Q: What does DFT (LDA) give for aluminium thiophosphate (space group I222, orthorhombic) ((001)-plane biaxial strain: +2.4%) (remark: doubtful: it relaxed to a cell whose proportions differ from the given one's by over 8%)?
A: The volume is 22.8 Å^3/atom.
Experimentally, unstrained AlPS4 (P222) has a volume of 23.99 Å³/atom (diffraction).

Task: estimate the PBEsol+D3 result for ordered GaTe0.5Se0.5 (space group R3m, rhombohedral) (-2.25% biaxial strain parallel to (0001), zero out-of-plane strain).
Answer: strain energy 9.523 meV/atom and average in-plane normal stress (+ tensile, − compressive) -2.686 GPa

Q: What does PBE+U give for Ba4MnFeO6 (space group Cc)?
A: The net spin moment is 0.08 μB/atom.

Q: What does DFT-PBE give for pyrite-type PtSb2 (space group Pa-3)?
A: The lowest Γ-point phonon frequency excluding acoustic modes (imaginary reported as negative) is 71.68 cm-1.

Task: estimate the SevenNet-0 (machine-learned potential) result for NbZr2O6 (space group Immm, orthorhombic).
Answer: Voigt–Reuss–Hill shear modulus 80.77 GPa and modulus of elasticity (Hill average) 214.7 GPa

Task: estimate the PET-OMAD-S+D3(BJ) (machine-learned potential) result for HfZrSn2S8 (space group P3m1, trigonal).
Answer: bulk modulus K 45 GPa

Task: estimate the revPBE+D3(BJ) result for ordered Ge0.5Si0.5O2 (space group Cmmm, orthorhombic) ((001)-plane biaxial strain: +1.5%).
Answer: strain energy 4.963 meV/atom and average in-plane normal stress (+ tensile, − compressive) 6.161 GPa

Q: What does PBE+D3(BJ) give for gallium monotelluride (space group P63mc, hexagonal)?
A: The density ρ is 5.483 g/cm^3, the nearest-neighbor distance averaged over all atoms is 2.563 angstrom, the lattice parameter a is 4.078 angstrom, the unit-cell parameter c is 33.19 angstrom and the avg. NN distance at the Te site (3 neighbors) is 2.680 angstrom.
Experimentally, GaTe (monoclinic, C2/m) has a density of 5.44 g/cm³.

Task: estimate the PBE0@PBE result for gamma-Li3AsO4 (space group Pnma) (+1.5% biaxial strain in the (001) plane, other dimensions held).
Answer: computed band gap Eg 6.71 eV

Task: estimate the PET-OMat-S (machine-learned potential) result for ordered InSb0.5As0.5 (space group P3m1, trigonal) (remark: without LO-TO splitting).
Answer: highest Γ-point phonon frequency 188 cm-1

Q: What does DFT-PBE give for Li2VScO4 (space group P2/m, monoclinic)?
A: The formation energy is -2.59 eV/atom.

Q: What does rSCAN give for MgZn4CdO6 (space group C2, monoclinic) (remark: doubtful: it includes the strain energy of another functional's geometry)?
A: The formation energy is -1.78 eV/atom.

Task: estimate the r2SCAN+D3(BJ)-ATM result for ordered Al0.5Ga0.5Sb (space group P3m1, trigonal) (remark: without LO-TO splitting).
Answer: highest Γ-point phonon frequency 324 cm-1

Q: What does PBE+D3(BJ) give for cadmium tin diarsenide (space group P-4m2, tetragonal)?
A: The elastic Debye temperature θD is 211.0 K.
When CdSnAs2 (I-42d) is measured, the Debye temperature is 223 K (from elastic constants).

Q: What does DFT (LDA) give for MgScSe2I (space group I-4m2, tetragonal) (remark: without LO-TO splitting)?
A: The highest Γ-point phonon frequency is 313 cm-1.

Q: What does PBE+D3(BJ) give for Hf3Ta2S2Se8 (space group Cm, monoclinic) ((010)-plane biaxial strain: -1%)?
A: The maximum first-shell Hf–neighbour separation r_max is 2.704 angstrom and the lattice strain Δd/d0 of the (010) planes is 0.284 %.

Task: estimate the DFT-r2SCAN result for an ultrathin sheet of germanium(II) selenide (cell parameters taken from GeS) (remark: doubtful).
Answer: me* 0.26 m₀

Q: What does vdW-DF2 give for W2MoO9 (space group Cmmm, orthorhombic) (uniaxial strain ε = +0.75% along [010]) (remark: doubtful: the gap is so narrow that the bands may be inverted)?
A: The me* is 0.23 m₀.

Q: What does AM05 give for cubic perovskite KMgF3 (space group Pm-3m) (+3.6% biaxial strain in the (001) plane)?
A: The computed band gap Eg is 6.65 eV.

Task: estimate the DFT (LDA) result for SrAg4PbO4 (space group C2, monoclinic) (remark: doubtful: it includes the strain energy of another functional's geometry).
Answer: formation energy -0.99 eV/atom

Q: What does DFT-PBE give for Ca3Hg2 (space group P4/mbm, tetragonal) ((110)-plane biaxial strain: -0.75%)?
A: The volume is 30.7 Å^3/atom.

Task: estimate the DFT-PBEsol result for a sheet of ZrSSe.
Answer: computed minimum vertical band gap 1.186 eV

Task: estimate the DFT-PBEsol result for dimolybdenum nitride (space group I41/amd, tetragonal) ((001)-plane biaxial strain: -1.5%).
Answer: lattice parameter a 4.153 angstrom, unit-cell parameter c 8.079 angstrom, density ρ 9.817 g/cm^3, nearest-neighbor distance averaged over all atoms 2.078 angstrom, shortest bond length from N to its first coordination sphere 2.078 angstrom and maximum first-shell N–neighbour separation r_max 2.090 angstrom
In the lab, unstrained Mo2N (tetragonal, I41/amd) shows a = 4.2, c = 8.01 Å. In the lab, unstrained Mo2N (β, tetragonal, I41/amd) shows a density of 9.3 g/cm³.

Task: estimate the DFT-PBE result for Ag3BO3 (space group R-3c).
Answer: lattice parameter a 9.799 angstrom, density ρ 6.290 g/cm^3 and nearest-neighbor distance averaged over all atoms 1.712 angstrom
As measured, it has a = 9.878, c = 13.512 Å (diffraction).

Task: estimate the rSCAN result for Al4N3P (space group P3m1).
Answer: computed band gap Eg 0.00 eV

Task: estimate the DFT-PBEsol result for B3AlN2As2 (space group P3m1) (on the lattice of B3AlN2P2).
Answer: computed band gap Eg 0.00 eV

Q: What does MACE-MPA-0 (machine-learned potential) give for CrB-type calcium monosilicide?
A: The formation energy is -0.55 eV/atom.
In the lab, it shows a formation enthalpy of -99.2 kJ/mol, or -0.514 eV per atom (give or take 0.023, at 298 K, from vapour pressures by Knudsen effusion).

Task: estimate the DFT-PBE result for Hf2FeNi3 (space group P63/mmc, hexagonal).
Answer: formation energy -0.40 eV/atom

Q: What does rev-vdW-DF2 give for PbZnS2 (space group P3m1)?
A: The computed minimum vertical band gap is 1.388 eV.

Q: What does MACE-MPA-0+D3(BJ) (machine-learned potential) give for ordered WS0.5Se1.5 (space group Pmn21, orthorhombic) (-2.25% biaxial strain parallel to (001), zero out-of-plane strain)?
A: The strain energy is 15.59 meV/atom and the average in-plane normal stress (+ tensile, − compressive) is -5.717 GPa.

Q: What does PW91 give for CdMn2ZnTe4 (space group R3m, rhombohedral) (uniaxial strain ε = +1.6% along [11-20])?
A: The orientationally averaged effective hole mass (harmonic average) is 0.204 m₀ and the largest local magnetic moment (spin contribution) is 4.717 Bohr magnetons.

Task: estimate the DFT-PBE result for Ni2InSb (space group Pmn21, orthorhombic) (uniaxial strain ε = +1% along [100]).
Answer: average DOS within approximately ±0.2 eV of the Fermi level 0.370 states/eV per atom, strain energy 0.291 meV/atom and tension-positive uniaxial stress 0.351 GPa